## beta-nickel pyrophosphate
r²SCAN results
volume: 10.4 Å3/atom
experiment: Ni2P2O7 (P21/c): volume = 10.42 Å³/atom (diffraction)

## Mn₂SiO₅ in C2/c
r2SCAN+U results
maximum on-site magnetic moment: 4.13 Bohr magnetons
saturation magnetization: 1.12 T
magnetic energy difference ΔE = E_other − EFM (lowest-energy other order): 7 meV per magnetic atom

## K3NaPt2C4 in P63mc
r²SCAN results
shear modulus: 18 GPa
modulus of elasticity in tension: 47 GPa

## calcium ferrate(IV) in R-3c
r2SCAN+U results
total magnetic moment per atom: 0.80 μB per atom

## CsH in Ibam
r²SCAN results
ρ: 2.71 g/cm3
energy above the convex hull of competing phases: 48 meV atom⁻¹
cohesive energy of the solid: 1.72 eV per atom
experiment: CsH (Fm-3m): cohesive energy = 82.7 kcal/mol (298 K); CsH (rock salt, Fm-3m): density = 3.41 g/cm³ (X-ray density)

## Y2Ga3Ge in Pmm2
r²SCAN results
volume: 20.6 Å3/atom

## Rb₂Co₃S₄ in Ibam
r²SCAN results
ρ: 3.85 g/cm3
energy above the convex hull of competing phases: -48 meV atom⁻¹
cohesive energy of the solid: 3.90 eV per atom

## CsPt₂O₃ in P-3m1
r2SCAN+rVV10 results
ΔHf: -0.89 eV per atom

## ilmenite-type NiMnO3 in R-3, transition: Curie
r2SCAN+U fit to orders results
Curie temperature TC in the mean-field approximation (energy-mapping method): 307 K
Curie-Weiss temperature from energy mapping: -184 K
spin-wave bandwidth from exchange constants fitted to magnetic orderings: 76 meV
spin-wave stiffness D from energy mapping: 559 meV Å²

## RbGe₂Cl₅ in Ama2
r2SCAN+rVV10 results
ρ: 2.94 g/cm3
energy above the convex hull of competing phases: 51 meV atom⁻¹
cohesive energy of the solid: 3.23 eV per atom

## cesium tetrafluoromanganate(II) in I4/mmm
r2SCAN+rVV10 results
volume: 19.2 Å3/atom

## boron trichloride in P6₃/m, spin-unpolarized
r2SCAN+rVV10 results
volume: 24.8 Å3/atom
experiment: BCl3 (P63/m): volume = 26.21 Å³/atom (diffraction)

## Tl2PbCdTe4 in I-42m
HSEsol results
calculated bandgap: 0.00 eV

## hexagonal RbMnCl3 in P63/mmc
r2SCAN+U+rVV10 results
maximum on-site magnetic moment: 4.44 Bohr magnetons
saturation magnetization: 0.00 T
magnetic energy difference ΔE = E_other − EFM (lowest-energy other order): -38 meV per magnetic atom
experiment: RbMnCl3 (phase not stated): ordered moment = 3.9 μB (for Mn, 4.2 K, from (100)+(003)+(101) magnetic lines, neutron diffraction)

## CaZrN2 in R-3m
HSE results
calculated Eg^dir: 2.13 eV

## BaFe₂O₃Se in P-31m
GGA-PBE results
volume: 18.4 Å3/atom

## SrSO4 in F-43m
r²SCAN results
volume: 15.1 Å3/atom
experiment: SrSO4 (Pnma): volume = 12.78 Å³/atom (diffraction)

## Mn2GeSiTe6 in R3
r²SCAN results
maximum on-site magnetic moment: 4.20 Bohr magnetons
saturation magnetization: 0.31 T
absolute value of the spin polarization at EF: 100 %
magnetic energy difference ΔE = E_other − EFM (lowest-energy other order): 33 meV per magnetic atom

## barium monochloride in Fm-3m
GGA-PBE results
ρ: 4.42 g/cm3
energy above the convex hull of competing phases: 168 meV atom⁻¹
cohesive energy of the solid: 3.46 eV per atom
N(EF): 0.69 per eV per atom

## Pb₂GaNbO₆ in Cm
r2SCAN+rVV10 results
total magnetic moment per atom: 0.00 μB per atom

## CsAuBrCl₂ in I4/mmm
r²SCAN results
ΔHf: -1.19 eV per atom

## potassium orthovanadate in I-42m
r²SCAN results
volume: 18.5 Å3/atom
experiment: volume = 17.82 Å³/atom (diffraction)

## BaCuSb in P63/mmc
r2SCAN+rVV10 results
ΔHf: -0.84 eV per atom

## Cd₃Sb₂ in P4₂/nmc
r2SCAN+rVV10 results
ρ: 6.36 g/cm3
energy above the convex hull of competing phases: 22 meV atom⁻¹
cohesive energy of the solid: 1.96 eV per atom
experiment: Cd3Sb2 (monoclinic): density = 7.07 g/cm³

## CeZnF6 in R-3
r2SCAN+U results
ΔHf: -3.42 eV per atom

## EuCdBr₄ in P2/m
r2SCAN+rVV10 results
remark: the magnetic order is undecided
total magnetic moment per atom: 1.17 μB per atom

## SrPt₂ZnIn₂ in P6/mmm, spin-unpolarized
r²SCAN results
ΔHf: -0.68 eV per atom

## Y₃RhTe₄ in I-42d
r2SCAN+rVV10 results
ρ: 6.93 g/cm3
cohesive energy of the solid: 5.07 eV per atom

## cubic perovskite cesium calcium fluoride
r²SCAN results
volume: 18.4 Å3/atom

## MoSi₂N₄ in P6₃/mmc
GGA-PBE results
ρ: 4.33 g/cm3
cohesive energy of the solid: 6.14 eV per atom

## KGaO2 in P41212
r²SCAN results
volume: 15.4 Å3/atom
experiment: KGaO2 (Pbca): volume = 15.07 Å³/atom (diffraction)

## germanium in P-6m2
r²SCAN results
ρ: 5.25 g/cm3
energy above the convex hull of competing phases: 118 meV atom⁻¹
cohesive energy of the solid: 3.76 eV per atom
N(EF): 0.10 per eV per atom
experiment: Ge (Fd-3m): cohesive energy = 377 kJ/mol (heat of atomization); Ge (diamond, Fd-3m): density = 5.32 g/cm³ (298 K)